Compound  Space group  System  Method  Remark  Result  observed
ZrTiCo₂Si₄  Pm  -  DFT (PBEsol)  -  average DOS within approximately ±0.2 eV of the Fermi level 0.505 states/eV per atom  -
AuMn  Pm-3m  on the lattice of VMn  r2SCAN meta-GGA  -  average DOS within approximately ±0.2 eV of the Fermi level 0.574 states/eV per atom; ⟨v_F⟩ 6.505 10⁵ m/s; near-E_F spin polarization -55.39 %; largest on-site spin moment 3.538 μB  unstrained AuMn (distorted CsCl type, P4/mmm): ordered moment = 3.5 μB (for Mn)
hexagonal Ni₂In  -  -  DFT-LDA  doubtful  average DOS within approximately ±0.2 eV of the Fermi level 0.650 states/eV per atom  -
FeCu  I4₁/amd  -  vdW-DF-cx  -  average DOS within approximately ±0.2 eV of the Fermi level 0.896 states/eV per atom; ⟨v_F⟩ 3.092 10⁵ m/s; near-E_F spin polarization -57.18 %; largest on-site spin moment 2.453 μB  Fe0.5Cu0.5 (alloy, Fm-3m): ordered moment = 2.35 μB (for Fe, low-temperature saturation magnetization)
Co₄GeSi₃  Pm  -  DFT (PBE)  doubtful  average DOS within approximately ±0.2 eV of the Fermi level 0.509 states/eV per atom  -
Hg₂PbSnS₄  Cmmm  -  DFT (PBE)  -  average DOS within approximately ±0.2 eV of the Fermi level 0.251 states/eV per atom  -
AuNi₃In₂  P6̄m2  -  DFT (PBE)  doubtful  average DOS within approximately ±0.2 eV of the Fermi level 0.571 states/eV per atom  -
Ag2Cu3NiSn2  Pm  -4.5% uniaxial strain along [010]  DFT (PBE)  -  average DOS within approximately ±0.2 eV of the Fermi level 0.391 states/eV per atom; E_strained − E_unstrained 7.574 meV/atom; axial stress under uniaxial loading (tensile positive) -3.444 GPa  -
Pt₂Ni₂SiGe₃  Pm  biaxially strained by -1.5% in the (010) plane  DFT (PBEsol)  -  average DOS within approximately ±0.2 eV of the Fermi level 0.297 states/eV per atom; E_strained − E_unstrained 3.441 meV/atom; average in-plane normal stress (+ tensile, − compressive) -2.546 GPa  -
Fe4C  Pm-3m  -  DFT-LDA  doubtful  average DOS within approximately ±0.2 eV of the Fermi level 1.405 states/eV per atom; near-E_F spin polarization 59.15 %; shear modulus (VRH average) 149.6 GPa; Young's modulus E in the Hill approximation 382.0 GPa; elastic modulus C11 590.2 GPa; elastic modulus C12 131.9 GPa  -
TiHfCN  P4/mmm  -  r2SCAN meta-GGA  -  average DOS within approximately ±0.2 eV of the Fermi level 0.276 states/eV per atom; ⟨v_F⟩ 7.105 10⁵ m/s  -
GaGeSbTe₄  I4̄m2  -  DFT (PBEsol)  -  average DOS within approximately ±0.2 eV of the Fermi level 0.480 states/eV per atom  -
B2 MnPd  Pm-3m  -  DFT-LDA  not the ground state  average DOS within approximately ±0.2 eV of the Fermi level 0.661 states/eV per atom; near-E_F spin polarization -59.49 %; largest on-site spin moment 3.692 μB  MnPd (P4/mmm): ordered moment = 4.4 μB (for Mn, neutron diffraction)
Si₇C₃  R3m  biaxially strained by +1.5% in the (0001) plane  revTPSS  -  average DOS within approximately ±0.2 eV of the Fermi level 0.190 states/eV per atom  -
Cd2SeTe  R-3m  -  DFT (PBE)  -  average DOS within approximately ±0.2 eV of the Fermi level 0.320 states/eV per atom; ⟨v_F⟩ 4.354 10⁵ m/s  -
MnFe₂Ni  Pmmm  -  LDA (VWN)  doubtful  average DOS within approximately ±0.2 eV of the Fermi level 1.083 states/eV per atom; ⟨v_F⟩ 2.725 10⁵ m/s; near-E_F spin polarization -18.00 %; largest on-site spin moment 1.937 μB  -